Simulation summary

formula; symmetry; case; theory; remark; result; measured
CHfTi; Cmmm, No. 65; silver incorporated on the titanium sublattice, 1 in 8; DFT (r2SCAN); -; DOS within ~0.4 eV of E_F 0.532 states/eV per atom; -
(10-10)-oriented wurtzite AsGa surface; -; 13.8 Å film; HSE06@PBE; -; E_vac − E_VBM 5.2 eV; AsGa (F-43m): ionisation energy 5.47 eV (vacuum-cleaved surface)
CaSn3Se3S; Pm-3m; -; MACE-MPA-0+D3(BJ) (machine-learned potential); -; "polycrystalline shear modulus in the Voigt-Reuss-Hill approximation 21.06 GPa; polycrystalline Young's modulus (Hill) 55.95 GPa; C11 120.0 GPa; C12 21.59 GPa; C44 10.93 GPa; max. Γ phonon freq. (computed cell) 180.2 1/cm"; -
NiCu3Al4; Pmmm; -; DFT (r2SCAN); -; DOS within ~0.4 eV of E_F 0.194 states/eV per atom; -
S3TaTeW; P3m1, No. 156; neutral sulfur self-interstitial, 24-atom cell; DFT-LDA; -; DOS within ~0.4 eV of E_F 0.554 states/eV per atom; -
PtZnO2; P4/nmm; sheet, 1 layer; rev-vdW-DF2; -; "average nearest-neighbour interatomic distance 2.057 angstrom; thickness between the outermost atoms 3.736 angstrom; cell parameter a 3.995 angstrom"; -
H3MgNi; Pm-3m, No. 221; -; revPBE; -; DOS within ~0.4 eV of E_F 0.129 states/eV per atom; -
(110)-oriented GaLi2Rh surface; F-43m, No. 216; 8.4 Å film; DFT-LDA; -; DOS within ~0.2 eV of E_F 0.436 states/eV per atom; -
(110)-oriented AsW surface; I41md, No. 109; 7.1 Å film; DFT (PBEsol); doubtful: it includes the strain energy of another functional's geometry; surface energy per unit area 1.6 J m⁻²; -
(10-10)-oriented 2H-AlN surface; -; 5.4 Å film; DFT (PBEsol); -; E_vac − E_VBM 5.8 eV; AlN (P63mc): ionisation energy 9.5 eV (air-exposed epitaxial film, unchanged after sputter and anneal, synchrotron ARUPS)
wurtzite GaN; -; -; PET-OMAD-S (machine-learned potential); -; cell volume per atom 11 Å3/atom; volume 11.52 Å³/atom (diffraction)
SrCoNiAs2; I-4m2; -; DFT (PBE); -; "cell parameter a 4.028 angstrom; unit cell dimension c 11.41 angstrom; crystal density 6.368 g/cm3; average nearest-neighbour interatomic distance 2.542 angstrom; minimum atomic pair distance r_min 2.358 angstrom"; -